First-principles data

compound & space group & system & experiment & functional & remark & result \\
\hline
Br₂O₂SrZr & P4mm & - & - & LDA & doubtful & hole mass (harmonic mean over directions) 1.489 m_e \\
CrMoN₂ & P3̄m1 & - & - & PBE & doubtful & lattice constant a 2.794 Å; lattice constant c 5.395 Å; density 8.009 g/cm³; mean distance to the nearest neighbour 2.073 Å; shortest distance from Mo to its first shell of neighbours 2.167 Å; longest distance from Mo to its first shell of neighbours 2.167 Å \\
Sr2ZrTiO6 & P4mm & on the lattice of Ba2ZrTiO6 & - & PBEsol & without LO-TO splitting & highest zone-center phonon frequency 740 cm-1 \\
Cr2Te3 & P-31c & - & net moment 0.8 μB/atom (from magnetisation measurements) & HSEsol & - & net magnetic moment 1.22 μB/atom \\